{"formula": "CoNi", "sg": "Pm-3m, #221", "xc": "DFT-r2SCAN", "largest atomic magnetic moment [μB]": 2.02, "J_s [T]": 1.43, "modulus of the electron spin polarization P(E_F) [%]": 73, "energy of the lowest non-ferromagnetic order relative to the ferromagnetic state [meV per magnetic atom]": 56, "measured": "Co0.5Ni0.5 (alloy, Fm-3m): saturation moment per atom 1.14 μB; CoNi (alloy, Fm-3m): ordered moment 1.8 μB (for Co, neutron diffuse scattering)"}
{"formula": "Cs4RbTl3Ni8Cr12O48", "sg": "R3, #146", "xc": "r2SCAN+U", "remark": "the magnetic order is undecided", "largest atomic magnetic moment [μB]": 1.70, "J_s [T]": 0.00, "energy of the lowest non-ferromagnetic order relative to the ferromagnetic state [meV per magnetic atom]": -1}
{"formula": "Ho3Fe4Ge4", "sg": "Immm", "xc": "DFT-r2SCAN", "remark": "4f moments left out", "largest atomic magnetic moment [μB]": 2.65, "J_s [T]": 0.00, "modulus of the electron spin polarization P(E_F) [%]": 0.00, "energy of the lowest non-ferromagnetic order relative to the ferromagnetic state [meV per magnetic atom]": -81}
{"formula": "VCr2SiB5", "sg": "Pmm2", "xc": "DFT-r2SCAN", "largest atomic magnetic moment [μB]": 1.80, "J_s [T]": 0.00, "modulus of the electron spin polarization P(E_F) [%]": 0.00}
{"formula": "CaDy3CrMn3B16", "sg": "Pm", "xc": "DFT-r2SCAN", "remark": "4f moments left out", "largest atomic magnetic moment [μB]": 2.22, "J_s [T]": 0.00, "modulus of the electron spin polarization P(E_F) [%]": 0.00}
{"formula": "La4Rh6O19", "sg": "I23, #197", "xc": "DFT-r2SCAN", "remark": "the magnetic order is undecided", "largest atomic magnetic moment [μB]": 0.65, "J_s [T]": 0.26, "modulus of the electron spin polarization P(E_F) [%]": 85, "energy of the lowest non-ferromagnetic order relative to the ferromagnetic state [meV per magnetic atom]": 0.0}
{"formula": "CsVSe2", "sg": "C2/c, #15", "xc": "DFT-r2SCAN", "remark": "the magnetic order is undecided", "largest atomic magnetic moment [μB]": 1.85, "J_s [T]": 0.18, "energy of the lowest non-ferromagnetic order relative to the ferromagnetic state [meV per magnetic atom]": 0.0}
{"formula": "α-NiS", "sg": "P63/mmc", "xc": "DFT-r2SCAN", "largest atomic magnetic moment [μB]": 1.21, "J_s [T]": 0.00, "energy of the lowest non-ferromagnetic order relative to the ferromagnetic state [meV per magnetic atom]": -271, "measured": "ordered moment 1.7 μB (hexagonal, for Ni, neutron diffraction)"}
{"formula": "Na3Pt2", "sg": "R-3c", "xc": "DFT-r2SCAN", "remark": "the magnetic order is undecided", "largest atomic magnetic moment [μB]": 0.22, "J_s [T]": 0.00, "modulus of the electron spin polarization P(E_F) [%]": 0.00, "energy of the lowest non-ferromagnetic order relative to the ferromagnetic state [meV per magnetic atom]": -3}
{"formula": "Nb5V4O12", "sg": "Pm, #6", "xc": "r2SCAN+U", "largest atomic magnetic moment [μB]": 2.18, "J_s [T]": 0.24, "modulus of the electron spin polarization P(E_F) [%]": 100, "energy of the lowest non-ferromagnetic order relative to the ferromagnetic state [meV per magnetic atom]": -90}
{"formula": "ZnRu2O4", "sg": "Fd-3m, #227", "xc": "DFT-r2SCAN", "largest atomic magnetic moment [μB]": 0.71, "J_s [T]": 0.30, "modulus of the electron spin polarization P(E_F) [%]": 100, "energy of the lowest non-ferromagnetic order relative to the ferromagnetic state [meV per magnetic atom]": 27}
{"formula": "Ti8NbGa2SbH3", "sg": "P4/mmm, #123", "xc": "DFT-r2SCAN", "remark": "the magnetic order is undecided", "largest atomic magnetic moment [μB]": 0.23, "J_s [T]": 0.11, "modulus of the electron spin polarization P(E_F) [%]": 4, "energy of the lowest non-ferromagnetic order relative to the ferromagnetic state [meV per magnetic atom]": 3}
{"formula": "RhWO4", "sg": "Cmmm, #65", "xc": "r2SCAN+U", "largest atomic magnetic moment [μB]": 0.46, "J_s [T]": 0.00, "energy of the lowest non-ferromagnetic order relative to the ferromagnetic state [meV per magnetic atom]": -22}
{"formula": "TiNbVO6", "sg": "P2_1, #4", "xc": "DFT-r2SCAN", "remark": "the magnetic order is undecided", "largest atomic magnetic moment [μB]": 1.42, "J_s [T]": 0.24, "energy of the lowest non-ferromagnetic order relative to the ferromagnetic state [meV per magnetic atom]": 1}
{"formula": "BaRu2O6", "sg": "P-31m", "xc": "DFT-r2SCAN", "largest atomic magnetic moment [μB]": 1.39, "J_s [T]": 0.00, "energy of the lowest non-ferromagnetic order relative to the ferromagnetic state [meV per magnetic atom]": -249}
{"formula": "VPt3", "sg": "P6_3/mmc, #194", "xc": "DFT-r2SCAN", "largest atomic magnetic moment [μB]": 1.34, "J_s [T]": 0.00, "modulus of the electron spin polarization P(E_F) [%]": 0.00, "energy of the lowest non-ferromagnetic order relative to the ferromagnetic state [meV per magnetic atom]": -8.4, "measured": "VPt3 (Pm-3m): saturation moment per atom 0.025 μB (4.2 K, high-field magnetization to 150 kOe); VPt3 (phase not stated): ordered moment 1 μB (for V, 1.7 K, atomically ordered)"}
{"formula": "Fe3Co2Ga3", "sg": "Cmmm, #65", "xc": "DFT-r2SCAN", "largest atomic magnetic moment [μB]": 2.88, "J_s [T]": 1.11, "modulus of the electron spin polarization P(E_F) [%]": 35, "energy of the lowest non-ferromagnetic order relative to the ferromagnetic state [meV per magnetic atom]": 20}
{"formula": "Ba2V3O9", "sg": "P2_1, #4", "xc": "r2SCAN+U", "largest atomic magnetic moment [μB]": 0.72, "J_s [T]": 0.00, "energy of the lowest non-ferromagnetic order relative to the ferromagnetic state [meV per magnetic atom]": -2}
{"formula": "CaFe3Ti4O12", "sg": "R3, #146", "xc": "DFT-HSE06", "remark": "the magnetic order is undecided", "largest atomic magnetic moment [μB]": 3.45, "J_s [T]": 0.68, "energy of the lowest non-ferromagnetic order relative to the ferromagnetic state [meV per magnetic atom]": 0.0, "measured": "CaFe3Ti4O12 (Im-3): ordered moment 3.78 μB (for Fe, 1.5 K, neutron powder diffraction)"}
{"formula": "Mn3Fe4Co8Ge", "sg": "Pm-3m", "xc": "DFT-r2SCAN", "largest atomic magnetic moment [μB]": 3.28, "J_s [T]": 2.09, "modulus of the electron spin polarization P(E_F) [%]": 87, "energy of the lowest non-ferromagnetic order relative to the ferromagnetic state [meV per magnetic atom]": 251}
{"formula": "Fe2NiSi6", "sg": "Immm, #71", "xc": "DFT-r2SCAN", "largest atomic magnetic moment [μB]": 0.53, "J_s [T]": 0.00, "modulus of the electron spin polarization P(E_F) [%]": 0.00, "energy of the lowest non-ferromagnetic order relative to the ferromagnetic state [meV per magnetic atom]": -6.9}
{"formula": "Sc3TiCo4", "sg": "Im-3m, #229", "xc": "DFT-r2SCAN", "largest atomic magnetic moment [μB]": 1.21, "J_s [T]": 0.14, "modulus of the electron spin polarization P(E_F) [%]": 48}
{"formula": "Ca10Cr4O17(PO4)2", "sg": "P1", "xc": "r2SCAN+U", "remark": "the magnetic order is undecided", "largest atomic magnetic moment [μB]": 0.78, "J_s [T]": 0.09, "energy of the lowest non-ferromagnetic order relative to the ferromagnetic state [meV per magnetic atom]": 0.0}
{"formula": "ZnFe2S3", "sg": "Cmc2_1, #36", "xc": "DFT-r2SCAN", "largest atomic magnetic moment [μB]": 3.18, "J_s [T]": 0.00, "energy of the lowest non-ferromagnetic order relative to the ferromagnetic state [meV per magnetic atom]": -144}
{"formula": "Ta2V4O9", "sg": "P-3c1, #165", "xc": "DFT-r2SCAN", "largest atomic magnetic moment [μB]": 2.04, "J_s [T]": 0.00, "energy of the lowest non-ferromagnetic order relative to the ferromagnetic state [meV per magnetic atom]": -257}
{"formula": "YMnGa", "sg": "P-62m", "xc": "DFT-r2SCAN", "remark": "the magnetic order is undecided", "largest atomic magnetic moment [μB]": 4.02, "J_s [T]": 0.00, "modulus of the electron spin polarization P(E_F) [%]": 0.00, "energy of the lowest non-ferromagnetic order relative to the ferromagnetic state [meV per magnetic atom]": -181}
{"formula": "VBrF2", "sg": "C2/m, #12", "xc": "r2SCAN+U+rVV10", "largest atomic magnetic moment [μB]": 1.53, "J_s [T]": 0.00, "energy of the lowest non-ferromagnetic order relative to the ferromagnetic state [meV per magnetic atom]": -10}
{"formula": "LaNb2O6", "sg": "Pnma", "xc": "DFT-r2SCAN", "remark": "the magnetic order is undecided", "largest atomic magnetic moment [μB]": 0.20, "J_s [T]": 0.00, "modulus of the electron spin polarization P(E_F) [%]": 0.00, "energy of the lowest non-ferromagnetic order relative to the ferromagnetic state [meV per magnetic atom]": -6}
{"formula": "YMn2H", "sg": "C2, #5", "xc": "DFT-r2SCAN", "largest atomic magnetic moment [μB]": 3.01, "J_s [T]": 0.00, "energy of the lowest non-ferromagnetic order relative to the ferromagnetic state [meV per magnetic atom]": -286}
{"formula": "CuNiSe4", "sg": "P2_1/c, #14", "xc": "DFT-r2SCAN", "largest atomic magnetic moment [μB]": 1.11, "J_s [T]": 0.00, "modulus of the electron spin polarization P(E_F) [%]": 0.00, "energy of the lowest non-ferromagnetic order relative to the ferromagnetic state [meV per magnetic atom]": -30.8}
{"formula": "CoFe2N3", "sg": "Imm2", "xc": "DFT-r2SCAN", "largest atomic magnetic moment [μB]": 2.90, "J_s [T]": 0.00, "modulus of the electron spin polarization P(E_F) [%]": 0.00}
{"formula": "NaCaN4", "sg": "I4_1/amd, #141", "xc": "DFT-r2SCAN", "largest atomic magnetic moment [μB]": 0.15, "J_s [T]": 0.00, "modulus of the electron spin polarization P(E_F) [%]": 0.00, "energy of the lowest non-ferromagnetic order relative to the ferromagnetic state [meV per magnetic atom]": -14}